formula & symmetry & theory & remark & result & lab value \\
\hline
Rb3La2PmSe6 & C2/m & r2SCAN+rVV10 & 4f levels left out & calculated least direct gap 2.70 eV & - \\
C4H4Mn3O10P2 & P-1, triclinic & r2SCAN+U+rVV10 & - & calculated least direct gap 3.77 eV & - \\
2H-WSe2 & P63/mmc, hexagonal & GW (G0W0@r2SCAN) & - & calculated band gap 1.47 eV & band gap = 1.2 eV (layer-type) \\
LaY5P6 & C2/m, monoclinic & DFT-r2SCAN & - & resistivity times mean free path along worst axis 137 ×10⁻¹⁶ Ω m² & - \\
K2PuHfTe4 & P2/m & r2SCAN+rVV10 & - & magnetisation 0.26 T; spin polarisation at Fermi level 92 % & - \\
Ti6CP2 & P-62m, hexagonal & DFT-r2SCAN & - & unscreened plasma energy of free electrons 1.93 eV; least unscreened plasma energy over polarisations 1.77 eV; lowest plasmon 20.14 eV; plasmonic quality −ε1/ε2 at 633 nm 0.11; sunlight absorbed by an opaque piece 42 %; daylight through a 10 nm film 24 % & - \\
Pr2Cr3Co14 & R-3m, rhombohedral & DFT-r2SCAN & - & volume 13.5 Å³/atom & - \\
Cs4PCl & R-3m, rhombohedral & r2SCAN+rVV10 & - & energy above hull 58 meV/atom; cohesive energy 2.28 eV/atom; density 3.50 g/cm³ & - \\
Ca2FeReO6 & P21/c, monoclinic & r2SCAN+U & - & site moments (Fe) 3.44 μB; site moments (Re) -0.43 μB & ordered moment = 4.2 μB (monoclinic double perovskite, low-temperature phase 2, for Fe, 2 K, neutron powder diffraction), ordered moment = -0.81 μB (monoclinic double perovskite, low-temperature phase 1, for Re, 2 K, neutron powder diffraction) \\
Ca2Pd2ZnGa & Ibam, orthorhombic & DFT-r2SCAN & - & calculated band gap 0.00 eV & - \\
RuPt7 & Fm-3m, cubic & DFT-r2SCAN & - & volume 15.2 Å³/atom & - \\
AgMgIrF6 & P-31c, trigonal & DFT-r2SCAN & - & bulk modulus 56 GPa & - \\